{"formula": "barium zirconium tin oxide (Ba₂ZrSnO₆)", "sg": "P4/mmm", "case": "neutral oxygen monovacancy (next to 2 Sn), 30-atom cell, from the pure elements", "xc": "RPBE", "remark": "doubtful: it includes the strain energy of another functional's geometry", "E_f [eV]": 3.8}
{"formula": "(001) B31 NiSi surface", "case": "11.2 Å film", "xc": "PBEsol", "remark": "doubtful: it includes the strain energy of another functional's geometry", "E_surf [J/m^2]": 2.3}
{"formula": "GeBiSbTe₄", "case": "nanosheet", "xc": "PBEsol", "conduction band minimum below the vacuum level [eV]": 4.3}
{"formula": "InGaPAs", "sg": "R3m", "case": "neutral As-on-In antisite, 28-atom cell, from the pure elements", "xc": "AM05", "remark": "doubtful: it includes the strain energy of another functional's geometry", "E_f [eV]": 1.8}
{"formula": "manganese oxide (MnO₂)", "sg": "P4₂nm", "xc": "PBE", "largest local spin magnetic moment μ_spin [Bohr magnetons]": 2.211, "experimental value": "MnO2 (rutile, P42/mnm): ordered moment = 2.34 μB (for Mn, neutron scattering)"}
{"formula": "SiGe", "sg": "P3m1", "case": "neutral Ge vacancy (next to 1 Ge and 3 Si), 32-atom cell", "xc": "PBE", "remark": "doubtful", "total magnetic moment per cell [Bohr magnetons]": 0.333, "largest local spin magnetic moment μ_spin [Bohr magnetons]": 0.027}
{"formula": "aluminum indium phosphide (AlInP₂)", "sg": "P-4m2", "xc": "CHGNet 0.3.0 (machine-learned potential)", "arithmetic mean of the Voigt and Reuss shear moduli [GPa]": 8.26, "VRH Young's modulus [GPa]": 23.67, "mixing enthalpy with respect to F-43m InP and F-43m AlP [meV/atom]": -25.30, "Hill-averaged Poisson ratio": 0.433, "polycrystalline P-wave velocity [km/s]": 4.372, "aggregate shear-wave velocity VS [km/s]": 1.500}
{"formula": "lead tin selenide (PbSnSe₂)", "sg": "R-3m", "xc": "r2SCAN+rVV10", "calculated E_LUMO − E_HOMO [eV]": 0.135}
{"formula": "Fe-Co compound FeCo₂", "sg": "P-6m2", "xc": "PBEsol", "DOS within ~0.2 eV of EF [states/eV per atom]": 1.506, "spin polarization near the Fermi level [%]": 14.69, "largest local spin magnetic moment μ_spin [Bohr magnetons]": 1.645}
{"formula": "Ru3Al2Si", "sg": "P-3m1", "xc": "LAK", "remark": "doubtful: it includes the strain energy of another functional's geometry", "E_form [eV atom⁻¹]": -0.8}
{"formula": "hafnium tantalum carbide (Hf₂TaC₃)", "sg": "I4/mmm", "case": "(001) surface plane, 6.8 Å film", "xc": "PBEsol", "nearest-neighbor distance averaged over all atoms [Å]": 2.219, "film thickness measured between the outermost atomic centers [Å]": 4.516, "minimum interatomic distance [Å]": 2.180}
{"formula": "barium copper phosphide (BaCuP)", "sg": "P6₃/mmc", "case": "neutral barium monovacancy, 24-atom cell, from the pure elements", "xc": "SevenNet-l3i5 (machine-learned potential)", "E_f [eV]": 3.0}